Calculated properties

When In3N2As (Imm2) is calculated with DFT-PBEsol, the lattice constant a is 3.735 Å, the unit-cell parameter b is 11.37 Å, the unit cell dimension c is 5.350 Å, the ρ is 6.543 g/cm3, the mean NN distance is 2.240 Å and the smallest first-neighbour distance of arsenic is 2.579 Å. When Si4CGe3 (Amm2) is calculated with DFT-PBEsol, the lattice constant a is 3.711 Å, the unit-cell parameter b is 7.471 Å, the unit cell dimension c is 10.54 Å, the ρ is 3.892 g/cm3, the mean NN distance is 2.165 Å and the smallest first-neighbour distance of silicon is 1.988 Å. Measurements on CaCO3 (R-3c) at ambient pressure find a = 4.988, c = 17.058 Å (295 K, diffraction). Measurements on CaCO3 (trigonal (marble), R-3c) at ambient pressure find a density of 2.71 g/cm³. We ran DFT-PBEsol on CaCO3 (R-3c) (at 5 GPa) and found that its lattice constant a is 4.966 Å, its unit cell dimension c is 16.18 Å, its ρ is 2.886 g/cm3, its mean NN distance is 1.492 Å and its average nearest-neighbor distance at the 6-coordinate Ca site is 2.301 Å. When Mo4SSe6Te (Pm) (uniaxially strained by +1.5% along [010]) is calculated with PBE+D3(BJ), the lattice constant a is 5.671 Å, the unit-cell parameter b is 3.338 Å, the unit cell dimension c is 12.79 Å, the ρ is 6.979 g/cm3, the mean NN distance is 2.510 Å and the smallest first-neighbour distance of sulfur is 2.394 Å. When Th2N2BrCl (P21/m) is calculated with DFT (r2SCAN), the lattice constant a is 7.362 Å, the unit-cell parameter b is 4.093 Å, the unit cell dimension c is 8.193 Å, the ρ is 8.172 g/cm3, the mean NN distance is 2.643 Å and the conventional unit-cell parameter β is 90.29 degrees. When K2Ni2Si2O7 (P-31m) is calculated with PBE+U, the lattice constant a is 5.121 Å and the unit cell dimension c is 6.614 Å. When Mg14SnSb (Amm2) (-2.4% biaxial strain in the (001) plane) is calculated with DFT-PBEsol, the lattice constant a is 9.841 Å, the unit-cell parameter b is 6.632 Å, the unit cell dimension c is 10.81 Å, the ρ is 2.734 g/cm3, the mean NN distance is 3.066 Å and the smallest first-neighbour distance of tin is 3.072 Å. When Au2CuSn3 (P-3m1) is calculated with DFT-PBEsol, the lattice constant a is 4.268 Å, the unit cell dimension c is 16.00 Å, the ρ is 10.70 g/cm3 and the mean NN distance is 2.698 Å. We ran DFT-PBEsol on Ga2ScAlO6 (P1) (+0.5% (100) biaxial strain) and found that its lattice constant a is 6.152 Å, its unit-cell parameter b is 6.361 Å, its unit cell dimension c is 6.685 Å, its ρ is 4.711 g/cm3, its mean NN distance is 1.859 Å and its smallest first-neighbour distance of aluminum is 1.766 Å. When HfV2Sb3 (Cmcm) is calculated with DFT-PBE, the lattice constant a is 3.509 Å, the unit-cell parameter b is 10.29 Å and the unit cell dimension c is 13.40 Å. When Ba3B2As4 (P212121) is calculated with DFT-PBEsol, the lattice constant a is 4.767 Å, the unit-cell parameter b is 13.49 Å, the unit cell dimension c is 16.89 Å, the ρ is 4.483 g/cm3, the mean NN distance is 2.299 Å and the smallest first-neighbour distance of arsenic is 1.862 Å. We ran DFT-PBEsol on ordered Mg0.75Zn0.25O (Pm-3m) (under 20 GPa pressure) and found that its lattice constant a is 4.093 Å, its ρ is 4.897 g/cm3, its mean NN distance is 2.047 Å, its smallest first-neighbour distance of oxygen is 2.047 Å, its largest O–ligand distance in the first coordination shell is 2.047 Å and its volumetric change is -9.248 %.